MgCdS2 in R-3m, #166
functional: DFT-HSE06
V/N: 24.5 Å³/atom

HgZn3Te4 in Amm2, #38
functional: CHGNet 0.3.0 (machine-learned potential)
V/N: 31.2 Å³/atom

TaNb2C3 in P-62c, #190
functional: DFT-r2SCAN
formation energy from the elements: -0.22 eV per atom

Li4AgAu3O4 in C2/m
functional: DFT-PBEsol
remark: doubtful
εs: 15.2

ZnO2 in Pa-3, -1.5% biaxial strain in the (001) plane
functional: DFT-r2SCAN
calculated direct band gap: 2.991 eV

CaTiPt2In in I-4m2
functional: HISS
remark: without LO-TO splitting
top zone-centre optical mode: 233 cm⁻¹

Sc2PbS4 in R-3m, #166
functional: HSE06+D3(BJ)
V/N: 24.1 Å³/atom
expt.: Sc2PbS4 (Pnma): volume 21.40 Å³/atom (diffraction)

Au2CdSnS3Se in Cm
functional: r2SCAN+D3(BJ)
remark: doubtful: it includes the strain energy of another functional's geometry
formation energy from the elements: -0.31 eV per atom